- dimolybdenum carbide in Pbcn: r2SCAN meta-GGA lattice constant a 4.719 Å, lattice constant b 6.059 Å, lattice constant c 5.210 Å, density 9.091 g/cm³, mean distance to the nearest neighbour 2.093 Å, shortest distance from C to its first shell of neighbours 2.093 Å [lab value: a = 4.733, b = 6.029, c = 5.205 Å (orthorhombic beta phase, 300 K, Pbcn setting, powder XRD, on the paper's own axes), density 9.18 g/cm³ (orthorhombic, 298 K)]
- TiRu6Si5 in Cmmm, -0.5% uniaxial strain along [010]: HSE06 hybrid DFT density of states within about 0.4 eV of the Fermi level 0.092 states/eV per atom, energy relative to the unstrained cell 0.293 meV/atom, uniaxial stress, positive in tension -1.525 GPa
- Ti6Al2P in P-62m: MGGAC density of states within about 0.2 eV of the Fermi level 0.628 states/eV per atom
- CrV2WN4 in P-6m2, +3% [0001] uniaxial strain: r2SCAN meta-GGA density of states within about 0.2 eV of the Fermi level 0.578 states/eV per atom, energy relative to the unstrained cell 18.85 meV/atom, uniaxial stress, positive in tension 22.60 GPa
- Sr2Pt3ZnGe4 in P-4m2: HSE06 hybrid DFT formation energy -0.77 eV/atom
- SrMg2Cd6 in Immm: HSE06 hybrid DFT calculated band gap 0.00 eV
- HgSbP in R3m, on the lattice of HgAsP: OFR2 calculated band gap 0.00 eV
- MgPtSn in F-43m: rVV10 (remark: without LO-TO splitting) highest zone-center phonon 219 cm-1
- La2Cd2Ge in Cmcm, +1.5% [100] uniaxial strain: r2SCAN meta-GGA volume 28.6 Å³/atom
- CdHg3BeTe5 in R3m: MACE-MPA-0+D3(BJ) (machine-learned potential) (remark: without LO-TO splitting) highest zone-center phonon 456 cm-1
- CuFeBi in P4/nmm, +1.6% uniaxial strain along [001], other dimensions held: vdW-DF-C09 density of states within about 0.2 eV of the Fermi level 0.394 states/eV per atom, spin polarisation near the Fermi level -8.49 %, largest spin moment on one atom 2.463 μB
- TiNiAl4 in P-1: HSE06 hybrid DFT (remark: doubtful: it includes the strain energy of another functional's geometry) energy relative to the F222 order -109.7 meV/atom
- TmCuGe in P63mc, -1.2% [11-20] uniaxial strain: DFT (PBEsol) magnetic moment 0.52 μB/atom
- PbCdSe2 in Pmmn: rev-vdW-DF2 (remark: doubtful: the gap is so narrow that the bands may be inverted) hole mass (harmonic mean over directions) 0.221 m_e
- Rb2NiH4 in I4/mmm: DFT (PBEsol) electron effective mass 0.74 m_e
- LiPt4PdSb in P4/mmm: TM volume 16.1 Å³/atom
- Ti7CoCu8 in Pmm2: EAM (force field) volume 14.4 Å³/atom
- BaPb2Te2Se in Immm, in the SrPb2Te2Se lattice: HSE06 hybrid DFT calculated band gap 1.64 eV
- Nb7Mo in P4/mmm, -0.75% equibiaxial strain in (110): r2SCAN+D3(BJ) volume 17.3 Å³/atom
- CoPt2Pd in P4/mmm: PBEsol+SOC magnetic moment 0.67 μB/atom
- CdMnSSe in Pmm2, (110)-layered antiferromagnetic order: revPBE0 calculated band gap 3.15 eV
- Pt3CuSi6 in R-3m: DFT (PBEsol) volume 15.6 Å³/atom
- Hf4ZrRh in P4/mmm, -1% uniaxial strain along [001]: PET-OMAD-S (machine-learned potential) volume 20.0 Å³/atom
- triiron boride in Pnma, +1.5% [001] uniaxial strain: DFT (PBEsol) magnetic moment 1.25 μB/atom